PBE+D3(BJ) gives Rb2SeBr3Cl3 (#166) a volume of 30.5 Å³ per atom.

SevenNet-l3i5+D3(BJ) (machine-learned potential) predicts that Sr2TiSnO6 (#87) has a volume of 12.7 Å³ per atom.

GGA-PBEsol predicts that GaIn3Sb2As2 (#25) has a volume of 29.8 Å³ per atom.

GGA-PBEsol gives Mg2STe (P3m1) a volume of 27.5 Å³ per atom.

GGA-PBEsol gives LiSn2As2 (R-3m) a volume of 22.8 Å³ per atom.

GGA-PBEsol predicts that Hf4Sn3 (#191) has a volume of 21.5 Å³ per atom.

PET-MAD-S 1.6 (machine-learned potential) gives ZrPtGe2 (#31) a volume of 18.0 Å³ per atom.

In the lab, Ni3Fe (Pm-3m) shows a volume of 11.14 Å³/atom (diffraction). GGA-PBE gives L12 Ni3Fe a volume of 11.1 Å³ per atom.

As measured, PbTe (Fm-3m) has a volume of 33.60 Å³/atom (diffraction). GGA-PBEsol predicts that PbTe (P63/mmc) has a volume of 33.7 Å³ per atom.

PBE+D3(BJ) predicts that TiPtTe4 (#12) has a volume of 25.5 Å³ per atom.

In experiments on SrTiO3 (Pm-3m), the volume is 11.85 Å³/atom (diffraction). r²SCAN predicts that cubic strontium titanate (#221) has a volume of 11.9 Å³ per atom.

When LaFeO3 (Pnma) is measured, the volume is 12.10 Å³/atom (50 K, diffraction). PET-OMat-S (machine-learned potential) predicts that cubic lanthanum ferrite (#221) has a volume of 12.4 Å³ per atom.